Computed values

We ran LDA on Ba2SrCdS4 in Cmmm and found that its calculated smallest direct gap is 1.243 eV.
When tetragonal Cs2CaI4 in I4/mmm is calculated with r²SCAN, the harmonic average of the effective mass of holes over crystal directions is 1.824 m0.
When monoclinic AuZn2 in C2/m is calculated with HSE, the formation energy per atom is -0.18 eV per atom.
We ran r²SCAN on tetragonal TaNb2Rh3 in P4/mmm and found that its lowest optical-branch frequency at the BZ center (negative for an imaginary mode) is 77.47 cm-1.
When orthorhombic Sc6Li2CdGa3 in Immm is calculated with vdW-DF2, the DOS within ~0.4 eV of E_F is 0.824 states/eV per atom.
We ran HSE06+D3(BJ) on VIn3O4Cl4 in Fmm2 (remark: doubtful) and found that its harmonic average of the effective mass of holes over crystal directions is 3.053 m0.
We ran HISS on tetragonal Cu2HgSnS4 in I-42m (-2% uniaxial strain along [110]) and found that its calculated smallest direct gap is 1.439 eV, its E_strain is 2.260 meV/atom and its uniaxial stress (+ tensile, − compressive) is -1.681 GPa. Measurements on unstrained Cu2HgSnS4 (I-42m) find a band gap of 0.83 eV (powder, UV/Vis/NIR diffuse reflectance).
When tetragonal ZrPd2Au in I4/mmm (at 10 GPa) is calculated with r²SCAN (remark: without LO-TO splitting), the highest optical phonon frequency at Γ is 197 cm-1.
When MoWS6 in C2/m is calculated with PET-MAD-S 1.6 (machine-learned potential), the volume per atom is 19.0 A^3/atom.
When MoGe in P4/nmm is calculated with r²SCAN, the elastic-constant Debye temperature T_D is 498.9 K.
When tetragonal BaCdTe2 in I-4m2 is calculated with r²SCAN, the K_0 is 37 GPa.
When hexagonal NaAgSe in P6_3/mmc is calculated with PET-MAD-S 1.6 (machine-learned potential), the G_H is 12.69 GPa, the polycrystalline Young's modulus (Hill) is 33.89 GPa, the C11 is 83.70 GPa, the C12 is 57.05 GPa, the C13 is 17.32 GPa and the C33 is 27.99 GPa.
We ran AM05 on cubic V in Im-3m (+1.5% uniaxial strain along [111], other dimensions held) and found that its basal-plane ρλ is 3.432 10⁻¹⁶ Ω m², its ρλ along the c-axis is 3.344 10⁻¹⁶ Ω m², its E_strain is 2.037 meV/atom and its uniaxial stress (+ tensile, − compressive) is 3.558 GPa.
We ran r²SCAN on cubic Ni4AlGe3 in Im-3m and found that its lowest optical-branch frequency at the BZ center (negative for an imaginary mode) is 19.66 cm-1.
We ran mBEEF on tetragonal BaPt2Cu4 in I4/mmm and found that its volume per atom is 16.0 A^3/atom.
We ran LDA on orthorhombic SrSc2O4 in Cmcm (remark: doubtful: it includes the strain energy of another functional's geometry) and found that its formation energy per atom is -3.74 eV per atom.
We ran GGA-PBEsol on monoclinic Sr4CaCdO6 in C2/m and found that its G_H is 52.97 GPa, its polycrystalline Young's modulus (Hill) is 135.5 GPa, its maximum phonon frequency at Γ (simulation cell) is 453.9 cm-1, its E_mix (ref. Sr2CdO3 and Sr2CaO3, both P-3m1) is 1.019 meV/atom, its polycrystalline Poisson's ratio ν (Hill average) is 0.279 and its polycrystalline longitudinal elastic wave velocity v_l is 5.688 km/s.
We ran GGA-PBEsol on Y2RuPtZn in Imm2 and found that its formation energy per atom is -0.70 eV per atom.
We ran GGA-PBEsol on Sn2Zn3O5 in R3m (remark: without LO-TO splitting) and found that its highest optical phonon frequency at Γ is 526 cm-1.
When orthorhombic Tl3H2F in Immm (at 1.5 GPa) is calculated with CHGNet 0.3.0 (machine-learned potential) (remark: without LO-TO splitting), the highest optical phonon frequency at Γ is 659 cm-1.
We ran GGA-PBEsol on rhombohedral Y6MoO12 in R-3 (+1.5% uniaxial strain along [11-20]) (remark: without LO-TO splitting) and found that its highest optical phonon frequency at Γ is 747 cm-1.
When rhombohedral V2CAl in R-3m is calculated with SevenNet-0 (machine-learned potential), the formation energy per atom is -0.55 eV per atom. As measured, V2CAl (P63/mmc) has a formation enthalpy of -188 kJ/mol, or -0.488 eV per atom (give or take 0.037, at 298 K, from a reaction's equilibrium temperature).
When rhombohedral LuInSe2 in R3m is calculated with r²SCAN, the formation energy per atom is -1.43 eV per atom.
When tetragonal Mn2AuGe in P4/mmm is calculated with PET-OMat-S (machine-learned potential), the G_H is 35.20 GPa, the polycrystalline Young's modulus (Hill) is 91.19 GPa, the C11 is 94.23 GPa, the C12 is 56.99 GPa, the C13 is 60.74 GPa and the C33 is 133.2 GPa.
We ran vdW-DF3-opt1 on rhombohedral SnGeSb2S5 in R3m and found that its formation energy per atom is -0.37 eV per atom.
When hexagonal RbAg5 in P6/mmm is calculated with BEEF-vdW (remark: doubtful), the DOS within ~0.2 eV of E_F is 0.270 states/eV per atom.
We ran PET-OMat-S (machine-learned potential) on tetragonal Ag2IrNiCu2Al2 in P-4m2 and found that its G_H is 34.55 GPa, its polycrystalline Young's modulus (Hill) is 95.80 GPa, its C11 is 179.6 GPa, its C12 is 105.5 GPa, its C13 is 133.4 GPa and its C33 is 162.6 GPa.
We ran GGA-PBEsol on trigonal Ti3Zn2Ga in P-3m1 and found that its calculated bandgap energy is 0.00 eV.
We ran r²SCAN on alpha-V2O5 in Pmmn (+0.5% biaxial strain in the (001) plane) and found that its lowest optical-branch frequency at the BZ center (negative for an imaginary mode) is 65.98 cm-1, its orientationally averaged electronic relative permittivity ε_r,∞ is 5.072 and its long-wavelength refractive index n_∞ averaged over polarisation directions is 2.252. When unstrained V2O5 (Pmmn) is measured, the electronic permittivity is 4 and the refractive index is 2.42.
When rhombohedral MgSc2O in R-3m is calculated with GGA-PBEsol, the volume per atom is 16.9 A^3/atom.
When tetragonal CuMnSb in P4/nmm is calculated with MACE-MPA-0 (machine-learned potential), the lowest optical-branch frequency at the BZ center (negative for an imaginary mode) is 59.04 cm-1.
When hexagonal BaCdBO3F in P-6 (on the lattice of BaZnBO3F) is calculated with r²SCAN, the mean distance to the closest neighbouring atom is 1.779 angstrom and the average nearest-neighbor distance at the 5-coordinate Cd site is 2.169 angstrom.